GeS$_2$F$_{12}$ [#58] | HSE06 hybrid DFT | calculated E$_g$ 7.25 eV
Sr$_2$CaI$_6$ [#136] | HSE06 hybrid DFT | calculated E$_g$ 4.72 eV
Co$_4$Ga$_3$Ge [#146] | r2SCAN meta-GGA | calculated E$_g$ 0.00 eV
ZnGeAsP [Cc] | DD-r2SCANH with spin-orbit coupling | calculated E$_g$ 1.51 eV
CuZnAuSiTeSe$_2$S [#4] | HSE06 hybrid DFT | calculated E$_g$ 1.94 eV
AuSbSO$_2$F$_6$ [#14] | HSE06 hybrid DFT | calculated E$_g$ 2.90 eV
CaSb$_4$Te$_7$ [#164] | HSE06 hybrid DFT | calculated E$_g$ 0.61 eV
CdAlSbSe [Pmn21] | HSE06 hybrid DFT | calculated E$_g$ 1.42 eV
Cd2SiO4 [Pnma] | HSE06 hybrid DFT | calculated E$_g$ 3.35 eV
Ag$_2$ZnGa [#25] | r2SCAN meta-GGA | calculated E$_g$ 0.00 eV
ordered ZnSe$_{0.8}$S$_{0.2}$ [#160] | HSE06 hybrid DFT | calculated E$_g$ 2.50 eV [expt.: ZnSe0.8S0.2 (P63mc): band gap = 2.84 eV (nanostructure, UV-vis absorption edge)]
La3Mg2Pd3In [Amm2] | r2SCAN meta-GGA | calculated E$_g$ 0.00 eV
monoclinic ZnWO$_4$ | evGW0 | calculated E$_g$ 4.89 eV
Cu$_3$Co$_3$Te$_2$O$_{12}$ [#199] | r2SCAN+U | calculated E$_g$ 1.05 eV
Ca$_3$V$_4$O$_{13}$ [#15] | HSE06 hybrid DFT | calculated E$_g$ 4.51 eV
Zr16B [P-3m1], no spin | r2SCAN meta-GGA | calculated E$_g$ 0.00 eV